Computed values

At the r²SCAN level, O6 Pb3 W1 (R3) shows a theoretical density of 9.41 g cm⁻³, an energy relative to competing phases of 58 meV/atom and a cohesive energy (E_coh) of 5.04 eV/atom. At the r²SCAN level, Ti₂CdC MAX phase shows a formation energy per atom of -0.63 eV/atom. At the HSE06 level, Bi2 Po2 Te1 (R3̄m) shows a theoretical smallest direct gap of 0.41 eV. At the r²SCANh level, TiO2-II (Pbcn) shows a mean atomic volume of 10.1 Å³/atom. In experiments on TiO2 (P42/mnm), the volume is 10.41 Å³/atom (diffraction). At the r²SCAN level, TiReSi (P-62m) shows a modulus of rigidity of 143 GPa and a modulus of elasticity in tension of 357 GPa. According to r²SCAN, Co2V3O10 (P-1) has a magnetic moment of 0.07 μB per atom. According to r²SCAN, Cu1 K1 Sc2 Se4 (R3m) has a theoretical density of 4.51 g cm⁻³, an energy relative to competing phases of 16 meV/atom and a cohesive energy (E_coh) of 4.44 eV/atom. According to DD-r²SCANH with spin-orbit coupling, strontium tetraphosphate (P1) has a theoretical band gap of 9.42 eV.